DFT results

compound; symmetry; case; method; result; expt.
Ba2NiMoSe6; Fm-3m; at 6 GPa; DFT (PBE); mean density of states in a window of roughly ±0.2 eV centred on E_F 0.741 states/eV per atom; -
RbVReO6; Ima2; -; r2SCAN meta-GGA; maximum local spin moment 0.960 μB; -
GaAlO3; Cm; -; PBE0@PBE; theoretical minimum direct energy gap 5.864 eV; GaAlO3 (alloy, R-3c): band gap = 6.45 eV (film, XPS energy-loss onset)
MgZnO2; R-3m; -; DFT (PBE); theoretical bandgap energy 2.06 eV; MgZnO2 (alloy, P63mc): band gap = 4.5 eV (film)